Simulation summary

compound & symmetry & case & measured & functional & formation energy from the elements [eV per atom] \\
\hline
SrPbFe2O6 & Fm-3m & - & - & r2SCAN+rVV10 & -1.9 \\
monoclinic Mg4 O18 Rb3 Sb5 & C2 & spin-paired calculation & - & r2SCAN+rVV10 & -2.1 \\
orthorhombic Na1 O4 Rb4 Y1 & P2_12_12 & - & - & r²SCAN & -1.8 \\
KZnBi2 & I4/mmm & - & - & r2SCAN+rVV10 & -0.2 \\
tetragonal Li1 O1 Sc1 & P4/nmm & - & - & vdW-DF3-opt2 & -2.1 \\
tetragonal ordered LiMg0.5Cd0.5As & P-4m2 & - & - & r²SCAN & -0.7 \\
orthorhombic Ho1 Tl1 & Cmcm & - & - & GGA-PBE & -0.3 \\
monoclinic Hf2 S5 Sn1 & C2/m & spin-paired calculation & - & GGA-PBE & -1.3 \\
cubic ordered Sr0.5Ca0.5 & Fd-3m & - & - & r²SCAN & 0.0 \\
rhombohedral Ba1 Bi2 Pb1 Rh3 & R-3m & - & - & r²SCAN & -0.2 \\
triclinic Ba1 Si2 Te6 Zn1 & P1 & - & - & r2SCAN+rVV10 & -0.6 \\
tetragonal Cu1 I2 O2 Sr2 & I4/mmm & - & - & r2SCAN+rVV10 & -2.0 \\
rhombohedral Be1 K4 P2 & R-3m & - & - & r²SCAN & -0.5 \\
rhombohedral C3 Ta3 W1 & R3m & - & - & r2SCAN+rVV10 & -0.6 \\
cubic rhenium sulfide selenide & F-43m & - & - & r2SCAN+rVV10 & -0.6 \\
tetragonal Pd2 Si2 Sr1 & I4/mmm & - & - & GGA-PBEsol & -0.8 \\
CdPdCl6 & P-31c & - & - & r2SCAN+rVV10 & -0.9 \\
cubic Pt1 Tm1 & Pm-3m & - & Pt1 Tm1 (Pnma): formation enthalpy = -242 kJ/mol (powder, direct synthesis calorimetry) & GGA-PBE & -1.3 \\
triclinic Br3 Nb1 Te1 & P-1 & - & - & r2SCAN+rVV10 & -0.8 \\
tetragonal Ba1 Hf2 O7 Sr2 & I4/mmm & - & - & PBE0 & -3.4 \\
rhombohedral B2 Na2 O9 V2 & R-3 & - & - & r²SCAN & -2.4 \\
cubic Li2 Pb1 Yb1 & Fm-3m & - & - & r²SCAN & -0.5 \\
Cs7Tl5In2 & Cm & - & - & GGA-PBE & -0.1 \\
orthorhombic Mn1 Nb2 S4 & Pnnm & - & - & r2SCAN+rVV10 & -1.3 \\